{"compound": "Sr2SnTe3Se", "space_group": "Ama2", "method": "HSE06", "ρ [g/cc]": 4.975, "average nearest-neighbor distance ⟨dNN⟩ [Å]": 2.796, "unit-cell edge length a [Å]": 11.14, "b-axis lattice constant [Å]": 11.47, "c lattice constant [Å]": 7.902, "average distance from the Te site to its first coordination shell [Å]": 2.737}
{"compound": "Sr4Se2BrCl3", "space_group": "Cm", "method": "r2SCAN", "ρ [g/cc]": 3.658, "average nearest-neighbor distance ⟨dNN⟩ [Å]": 2.963, "unit-cell edge length a [Å]": 19.45, "b-axis lattice constant [Å]": 4.521, "c lattice constant [Å]": 7.833, "conventional-cell β [degrees]": 113.7}
{"compound": "MgPdF6", "space_group": "Fm-3m", "method": "HSE06", "ρ [g/cc]": 3.493, "average nearest-neighbor distance ⟨dNN⟩ [Å]": 1.904, "unit-cell edge length a [Å]": 7.749, "average of the 6 shortest interatomic distances from the Mg site [Å]": 1.982, "experimental value": "MgPdF6 (LiSbF6 type, R-3): density = 4.21 g/cm³ (X-ray)"}
{"compound": "Pb6SeSTe4", "space_group": "C2/m", "method": "HSE06", "ρ [g/cc]": 8.006, "average nearest-neighbor distance ⟨dNN⟩ [Å]": 3.142, "unit-cell edge length a [Å]": 23.39, "b-axis lattice constant [Å]": 4.500, "c lattice constant [Å]": 7.795, "conventional-cell β [degrees]": 109.5}
{"compound": "TiMoCAs", "space_group": "P-6m2", "method": "r2SCAN", "ρ [g/cc]": 7.279, "average nearest-neighbor distance ⟨dNN⟩ [Å]": 2.272, "unit-cell edge length a [Å]": 3.207, "c lattice constant [Å]": 11.82, "average of the 3 shortest interatomic distances from the Mo site [Å]": 2.158}
{"compound": "Ir5Pt3", "space_group": "P4/mmm", "method": "r2SCAN", "ρ [g/cc]": 21.95, "average nearest-neighbor distance ⟨dNN⟩ [Å]": 2.700, "unit-cell edge length a [Å]": 2.741, "c lattice constant [Å]": 15.57, "average of the 12 shortest interatomic distances from the Pt site [Å]": 2.765}
{"compound": "Ti2PdNiZn2In2", "space_group": "P-4m2", "method": "r2SCAN", "ρ [g/cc]": 8.212, "average nearest-neighbor distance ⟨dNN⟩ [Å]": 2.713, "unit-cell edge length a [Å]": 4.441, "c lattice constant [Å]": 6.371, "average of the 14 shortest interatomic distances from the Ti site [Å]": 2.914}
{"compound": "LaPtSi", "space_group": "I41md", "method": "r2SCAN", "ρ [g/cc]": 9.011, "average nearest-neighbor distance ⟨dNN⟩ [Å]": 2.693, "unit-cell edge length a [Å]": 4.280, "c lattice constant [Å]": 14.57, "average of the 3 shortest interatomic distances from the Pt site [Å]": 2.450, "experimental value": "a = 4.249, c = 14.534 Å (tetragonal, ordered derivative of alpha-ThSi2 type, powder, X-ray diffraction)"}
{"compound": "Sc2MgO4", "space_group": "R3m", "method": "r2SCAN", "ρ [g/cc]": 3.482, "average nearest-neighbor distance ⟨dNN⟩ [Å]": 2.017, "unit-cell edge length a [Å]": 3.387, "c lattice constant [Å]": 25.66, "average of the 4 shortest interatomic distances from the Mg site [Å]": 1.999}
{"compound": "WNbC2", "space_group": "Amm2", "method": "r2SCAN", "ρ [g/cc]": 11.38, "average nearest-neighbor distance ⟨dNN⟩ [Å]": 2.200, "unit-cell edge length a [Å]": 2.975, "b-axis lattice constant [Å]": 5.715, "c lattice constant [Å]": 10.33, "average of the 6 shortest interatomic distances from the Nb site [Å]": 2.260}
{"compound": "YCoH6", "space_group": "R-3m", "method": "r2SCAN", "ρ [g/cc]": 4.348, "average nearest-neighbor distance ⟨dNN⟩ [Å]": 1.611, "unit-cell edge length a [Å]": 4.292, "c lattice constant [Å]": 11.05, "average of the 6 shortest interatomic distances from the Co site [Å]": 1.502}
{"compound": "ZnCd4S2Te3", "space_group": "R3m", "method": "HSE06", "ρ [g/cc]": 5.338, "average nearest-neighbor distance ⟨dNN⟩ [Å]": 2.604, "unit-cell edge length a [Å]": 4.385, "c lattice constant [Å]": 53.91, "average of the 4 shortest interatomic distances from the Zn site [Å]": 2.596}
{"compound": "Mg4Pd6SbAs", "space_group": "C2/m", "method": "r2SCAN", "ρ [g/cc]": 8.020, "average nearest-neighbor distance ⟨dNN⟩ [Å]": 2.716, "unit-cell edge length a [Å]": 13.45, "b-axis lattice constant [Å]": 4.510, "c lattice constant [Å]": 7.812, "conventional-cell β [degrees]": 125.4}
{"compound": "TiNiAs", "space_group": "P63/mmc", "method": "PBEsol", "ρ [g/cc]": 7.379, "average nearest-neighbor distance ⟨dNN⟩ [Å]": 2.426, "unit-cell edge length a [Å]": 3.933, "c lattice constant [Å]": 6.097, "average of the 12 shortest interatomic distances from the Ti site [Å]": 2.735}
{"compound": "PdPt3Ag2S6", "space_group": "C2/m", "method": "HSE06", "ρ [g/cc]": 7.993, "average nearest-neighbor distance ⟨dNN⟩ [Å]": 2.411, "unit-cell edge length a [Å]": 12.20, "b-axis lattice constant [Å]": 7.041, "c lattice constant [Å]": 5.328, "conventional-cell β [degrees]": 92.74}
{"compound": "MgCd3Zn2Se6", "space_group": "P1", "method": "r2SCAN", "ρ [g/cc]": 5.097, "average nearest-neighbor distance ⟨dNN⟩ [Å]": 2.515, "unit-cell edge length a [Å]": 7.252, "b-axis lattice constant [Å]": 7.273, "c lattice constant [Å]": 7.290, "mean bond length at the Mg site for 4-fold coordination [Å]": 2.577}
{"compound": "Cu2Hg2In2TeS5", "space_group": "P1", "method": "r2SCAN", "ρ [g/cc]": 5.980, "average nearest-neighbor distance ⟨dNN⟩ [Å]": 2.394, "unit-cell edge length a [Å]": 7.068, "b-axis lattice constant [Å]": 7.085, "c lattice constant [Å]": 7.106, "mean bond length at the Te site for 4-fold coordination [Å]": 2.657}
{"compound": "Ba4AsSe2I", "space_group": "P2/m", "method": "HSE06", "ρ [g/cc]": 4.857, "average nearest-neighbor distance ⟨dNN⟩ [Å]": 3.309, "unit-cell edge length a [Å]": 8.239, "b-axis lattice constant [Å]": 4.785, "c lattice constant [Å]": 8.324, "conventional-cell β [degrees]": 108.7}
{"compound": "Li2YRhO4", "space_group": "P2/m", "method": "PBEsol", "ρ [g/cc]": 5.402, "average nearest-neighbor distance ⟨dNN⟩ [Å]": 2.068, "unit-cell edge length a [Å]": 5.099, "b-axis lattice constant [Å]": 3.220, "c lattice constant [Å]": 5.301, "conventional-cell β [degrees]": 107.7}
{"compound": "Sc2AgSn", "space_group": "Fm-3m", "method": "r2SCAN", "ρ [g/cc]": 6.207, "average nearest-neighbor distance ⟨dNN⟩ [Å]": 3.018, "unit-cell edge length a [Å]": 6.971, "average of the 8 shortest interatomic distances from the Sc site [Å]": 3.018}
{"compound": "LaPdGe2Si", "space_group": "I4mm", "method": "r2SCAN", "ρ [g/cc]": 7.105, "average nearest-neighbor distance ⟨dNN⟩ [Å]": 2.609, "unit-cell edge length a [Å]": 4.480, "c lattice constant [Å]": 9.752, "average of the 4 shortest interatomic distances from the Ge site [Å]": 2.565}
{"compound": "ZnZr3", "space_group": "Pmm2", "method": "r2SCAN", "ρ [g/cc]": 6.691, "average nearest-neighbor distance ⟨dNN⟩ [Å]": 3.010, "unit-cell edge length a [Å]": 3.113, "b-axis lattice constant [Å]": 5.055, "c lattice constant [Å]": 5.347, "average of the 12 shortest interatomic distances from the Zn site [Å]": 3.091}
{"compound": "Sc3Co6AlIn2", "space_group": "C2/m", "method": "r2SCAN", "ρ [g/cc]": 7.326, "average nearest-neighbor distance ⟨dNN⟩ [Å]": 2.587, "unit-cell edge length a [Å]": 8.707, "b-axis lattice constant [Å]": 5.966, "c lattice constant [Å]": 6.746, "conventional-cell β [degrees]": 105.4}
{"compound": "Tl3GaO4Cl4", "space_group": "Fmm2", "method": "r²SCAN+D3(BJ)", "ρ [g/cc]": 6.203, "average nearest-neighbor distance ⟨dNN⟩ [Å]": 2.216, "unit-cell edge length a [Å]": 7.222, "b-axis lattice constant [Å]": 8.054, "c lattice constant [Å]": 16.36, "mean bond length at the Tl site for 6-fold coordination [Å]": 2.385}
{"compound": "Ag2CaSiTe4", "space_group": "I-42m", "method": "r2SCAN", "ρ [g/cc]": 4.987, "average nearest-neighbor distance ⟨dNN⟩ [Å]": 2.666, "unit-cell edge length a [Å]": 6.769, "c lattice constant [Å]": 11.54, "average of the 4 shortest interatomic distances from the Ca site [Å]": 3.117}
{"compound": "PtCu2", "space_group": "Fm-3m", "method": "r2SCAN", "ρ [g/cc]": 11.34, "average nearest-neighbor distance ⟨dNN⟩ [Å]": 2.484, "unit-cell edge length a [Å]": 5.737, "average of the 4 shortest interatomic distances from the Cu site [Å]": 2.484}
{"compound": "Pb2Zn2S3Te", "space_group": "P3m1", "method": "r2SCAN", "ρ [g/cc]": 5.629, "average nearest-neighbor distance ⟨dNN⟩ [Å]": 2.551, "unit-cell edge length a [Å]": 3.960, "c lattice constant [Å]": 16.70, "average of the 4 shortest interatomic distances from the Pb site [Å]": 2.996}
{"compound": "BaTaNbF6", "space_group": "P312", "method": "HSE06", "ρ [g/cc]": 6.439, "average nearest-neighbor distance ⟨dNN⟩ [Å]": 2.223, "unit-cell edge length a [Å]": 4.761, "c lattice constant [Å]": 6.900, "mean bond length at the Ta site for 6-fold coordination [Å]": 2.177, "mean bond length at the Nb site for 6-fold coordination [Å]": 2.212}
{"compound": "Sr2Ag2Al", "space_group": "Immm", "method": "PBEsol", "ρ [g/cc]": 5.297, "average nearest-neighbor distance ⟨dNN⟩ [Å]": 2.954, "unit-cell edge length a [Å]": 4.568, "b-axis lattice constant [Å]": 5.929, "c lattice constant [Å]": 9.675, "average of the 10 shortest interatomic distances from the Ag site [Å]": 3.124}
{"compound": "InGa4P2Bi3", "space_group": "I-4m2", "method": "r2SCAN", "ρ [g/cc]": 6.408, "average nearest-neighbor distance ⟨dNN⟩ [Å]": 2.599, "unit-cell edge length a [Å]": 4.292, "c lattice constant [Å]": 30.46, "average of the 4 shortest interatomic distances from the Bi site [Å]": 2.703}
{"compound": "Sr2GaNbO6", "space_group": "I4/m", "method": "r2SCAN", "ρ [g/cc]": 5.876, "average nearest-neighbor distance ⟨dNN⟩ [Å]": 2.111, "unit-cell edge length a [Å]": 5.561, "c lattice constant [Å]": 7.928, "average of the 6 shortest interatomic distances from the Nb site [Å]": 1.980, "experimental value": "a = 5.575 Å (X-ray powder diffraction)"}
{"compound": "Pt3Sn2S2", "space_group": "R-3m", "method": "r2SCAN", "ρ [g/cc]": 10.30, "average nearest-neighbor distance ⟨dNN⟩ [Å]": 2.462, "unit-cell edge length a [Å]": 6.172, "c lattice constant [Å]": 13.01, "average of the 2 shortest interatomic distances from the Pt site [Å]": 2.314}